DFT results

[G₀W₀@r2SCAN] Mg2ScAlO5 (Cmcm): theoretical Eg^QP (G₀W₀) = 6.94 eV
[HSE06] Fr2Pd3Se4 (Fmmm, no. 69): theoretical band gap = 1.85 eV
[r²SCAN] Cu3In (P6_3/mmc, no. 194): magnetic moment = 0.00 μB/atom
[r²SCAN] Pd5PbBi (I4/mmm, no. 139): magnetic moment = 0.00 μB/atom
[r²SCAN] Li13Zn11N12 (P3m1, no. 156): compression modulus = 123 GPa
[r2SCAN+U] Ca2VWO6 (P2_1/c, no. 14): ρ_calc = 5.85 g cm⁻³, E_compound − E_competing phases = 2 meV per atom
[HSE06] Li2MgHfZrN4 (P2/c, no. 13): theoretical minimum direct band gap = 2.55 eV, theoretical band gap including spin-orbit coupling = 2.43 eV
[r²SCAN] Sc8Ag4Ga3Sn (P4/mmm, no. 123): E_compound − E_competing phases = 53 meV per atom, cohesive energy (E_coh) = 3.95 eV per atom, DOS(EF) = 0.69 per eV per atom
[DD-RSH-CAM with spin-orbit coupling] Cs4MgS3 (P-1): theoretical energy by which the lowest direct gap exceeds the band gap with the DD-RSH-CAM functional = 0.04 eV
[a hybrid's calculation of manganese's light (HSE06 ΔSCF on r2SCAN+U's structure, scaled to measurement)] KCa7InSn6Te7O42 (P3, no. 143), ion: Mn2+: photon energy of Mn(II) emission = 2.52 eV
[r2SCAN+rVV10] K8HC13O(OH)7 (P-1, no. 2): E_compound − E_competing phases = 50 meV per atom
[a learned potential, on a structure that the potential relaxed and DFT didn't] ZrTiBeGe3Se (P4/nmm): V_MLIP (MLIP-relaxed geometry, not DFT-relaxed) = 16.03 Å³/atom, energy of formation ΔEf from a machine-learned interatomic potential at the geometry optimized with that potential rather than DFT = -0.677 eV per atom, MLP-predicted formation energy with respect to competing phases for a structure relaxed by the MLP only, without DFT = 79 meV per atom
[evGW0 from r2SCAN] chalcopyrite CdSiAs2: lowest direct quasiparticle bandgap at the evGW₀ level = 1.60 eV [observed: band gap = 1.6 eV]
[r²SCAN] kyawthuite (BiSbO4) (C2/c, no. 15): static dielectric constant for point-charge screening = 19.5
[r²SCAN] TlTa2S4 (P21/m), (12-2) surface (remark: perhaps lowered by a distortion): surface formation energy = 0.28 J/m²
[HSE06] YSc3Pt4Sb4 (P-43m): theoretical band gap = 0.93 eV
[r²SCAN] SrLaGaO4 (I4mm): volume = 13.3 Å³/atom
[r²SCAN] bcc Ba: magnetic moment = 0.00 μB/atom
[r²SCAN] CdOsO4 (Cmmm, no. 65): elastic shear modulus = 53 GPa, elastic modulus (E) = 143 GPa
[r²SCAN] Zr6TaAlC8 (Fm-3m, no. 225): theoretical band gap = 0.00 eV
[r²SCAN] Cu2S (P3_121, no. 152), NM calculation: E_f = -0.11 eV per atom [observed: Cu2S (phase not stated): formation enthalpy = -79.5 kJ/mol]
[r2SCAN+U] Al2WO6 (P4_2/mnm, no. 136): theoretical band gap = 2.35 eV
[DD-r2SCANH] (N2O)(CF4)2(PF5)5 (R3m, no. 160): DD-r2SCANH minimum direct gap minus fundamental gap = 0.00 eV
[r²SCAN] Co2NiSb3 (11-20) surface (P6_3/mcm, no. 193) (remark: on (11−20), with the saddle 0.22 eV below the gas): dissociative adsorption barrier of gas-phase H2S (r2SCAN) = 0.00 eV
[r2SCAN+rVV10] scheelite-type SrMoO4 (I41/a), (001) surface: electron affinity at the semilocal level = 3.34 eV, ionization potential (semilocal DFT) = 7.48 eV
[r2SCAN+rVV10] BiIn2S4 (Imma): theoretical band gap = 0.00 eV
[r2SCAN+rVV10] wolframite-type MgMoO4 (P2/c, no. 13): magnetic moment = 0.00 μB/atom
[HSE06] Pb15NiS32 (P1), no spin: theoretical band gap = 1.01 eV
[r2SCAN+U+rVV10] MnIn2I4 (I-42m, no. 121): E_f = -0.52 eV per atom
[r²SCAN] Ag4Ru4O13 (P2/c, no. 13): volume = 12.3 Å³/atom
[r²SCAN] NiPd3Be4 (P4/mmm), neutral Ni vacancy, Ni-rich: formation energy = 1.62 eV
[r²SCAN] Ba7Ge4Te5 (Pm): theoretical band gap = 1.30 eV